Within rVV10, Bi1 Ge1 Sb1 Te4 (R-3m) (+2% [1-100] uniaxial strain, lateral dimensions fixed) is found to have a mean distance to the closest neighbouring atom of 3.078 Å, a shortest Te–X distance (X in the first shell) of 3.062 Å and a maximum first-shell bond length around tellurium of 3.341 Å.

In the lab, AuAl2 (Fm-3m) shows a volume of 18.00 Å³/atom (diffraction). purple plague (AuAl2) (Fm-3m) was studied in PET-MAD-S 1.6 (machine-learned potential), where its mean atomic volume equals 18.3 Å^3/atom.

Within DFT-PBEsol, Cd5S4Se (Cm) is found to have a mean atomic volume of 25.5 Å^3/atom.

An isolated sheet of Ga6 S1 Se2 Te3 (+1.5% uniaxial strain along the shortest lattice vector) was studied in DFT-PBE, where its mean distance to the closest neighbouring atom equals 2.519 Å, its out-of-plane distance between the outermost atoms equals 4.934 Å, its shortest Te–X distance (X in the first shell) equals 2.656 Å, its maximum first-shell bond length around tellurium equals 2.664 Å and its transverse in-plane strain ε_trans equals -0.302 %.